Calculated properties

## tetragonal LaOCl (space group P4/nmm)
r2SCAN meta-GGA results
remark: without LO-TO splitting
highest optical phonon frequency at Γ: 464 cm^-1

## cubic cesium hexafluorotantalate(V) (space group Pa-3)
r2SCAN meta-GGA results
remark: without LO-TO splitting
highest optical phonon frequency at Γ: 686 cm^-1

## orthorhombic K2Lu2SnO6 (space group Cmcm)
r2SCAN meta-GGA results
remark: without LO-TO splitting
highest optical phonon frequency at Γ: 535 cm^-1

## monoclinic LiTe2Cl3 (space group C2/m)
r²SCAN+D4 results
remark: without LO-TO splitting
highest optical phonon frequency at Γ: 349 cm^-1

## tetragonal ordered K0.5Na0.5N3 (space group I422)
r2SCAN meta-GGA results
remark: without LO-TO splitting
highest optical phonon frequency at Γ: 2113 cm^-1

## orthorhombic BiCdO2I (space group Cmcm)
r²SCAN+D4 results
remark: without LO-TO splitting
highest optical phonon frequency at Γ: 552 cm^-1

## orthorhombic lithium rhodanide (space group Pmn2_1)
r2SCAN meta-GGA results
remark: without LO-TO splitting
highest optical phonon frequency at Γ: 2051 cm^-1

## monoclinic yttrium pentaphosphate (space group C2/c)
r2SCAN meta-GGA results
remark: without LO-TO splitting
highest optical phonon frequency at Γ: 1401 cm^-1

## LiAlS2 (space group Pna21)
r²SCAN+rVV10 results
remark: without LO-TO splitting
highest optical phonon frequency at Γ: 477 cm^-1

## orthorhombic K4BaV2S8 (space group Ibam)
r²SCAN+rVV10 results
remark: without LO-TO splitting
highest optical phonon frequency at Γ: 520 cm^-1

## tetragonal lithium cesium molybdate (space group I-4)
r²SCAN+rVV10 results
remark: without LO-TO splitting
highest optical phonon frequency at Γ: 945 cm^-1
expt.: CsLiMoO4 (F-43m): highest zone-centre phonon = 925 cm⁻¹ (single crystal, stimulated Raman scattering)

## monoclinic germanium arsenide
r²SCAN+rVV10 results
remark: without LO-TO splitting
highest optical phonon frequency at Γ: 310 cm^-1
expt.: highest zone-centre phonon = 308 cm⁻¹ (single crystal, polarized Raman)

## trigonal Hf2ZrS6 (space group P-31m)
r2SCAN meta-GGA results
remark: without LO-TO splitting
highest optical phonon frequency at Γ: 325 cm^-1

## α-calcium pentafluoroaluminate
r²SCAN+rVV10 results
remark: without LO-TO splitting
highest optical phonon frequency at Γ: 705 cm^-1

## orthorhombic Cd(HCO2)2 (space group Imm2)
r2SCAN meta-GGA results
remark: without LO-TO splitting
highest optical phonon frequency at Γ: 3003 cm^-1

## tetragonal CsLi2BAs2 (space group I4/mmm)
r²SCAN+rVV10 results
remark: without LO-TO splitting
highest optical phonon frequency at Γ: 998 cm^-1

## cubic lithium orthoniobate (space group P-43m)
r2SCAN meta-GGA results
remark: without LO-TO splitting
highest optical phonon frequency at Γ: 818 cm^-1

## orthorhombic bismuth trisulfide (space group Pnma)
r²SCAN+rVV10 results
remark: without LO-TO splitting
highest optical phonon frequency at Γ: 313 cm^-1

## TlI3 (space group C2/m)
r²SCAN+rVV10 results
remark: without LO-TO splitting
highest optical phonon frequency at Γ: 124 cm^-1

## Pb2MgWO6 (space group Fm-3m)
r2SCAN meta-GGA results
remark: without LO-TO splitting
highest optical phonon frequency at Γ: 849 cm^-1

## K3Zn2F7 (space group I4/mmm)
r2SCAN meta-GGA results
remark: without LO-TO splitting
highest optical phonon frequency at Γ: 437 cm^-1

## rhombohedral CsMoReO7 (space group R3)
r2SCAN meta-GGA results
remark: without LO-TO splitting
highest optical phonon frequency at Γ: 1034 cm^-1

## orthorhombic zirconium nitride iodide (space group Ama2)
r²SCAN+rVV10 results
remark: without LO-TO splitting
highest optical phonon frequency at Γ: 644 cm^-1

## hexagonal potassium peroxide (space group P-62m)
r2SCAN meta-GGA results
remark: without LO-TO splitting
highest optical phonon frequency at Γ: 854 cm^-1
expt.: K2O2 (Cmce): highest zone-centre phonon = 762 cm⁻¹ (powder, Raman)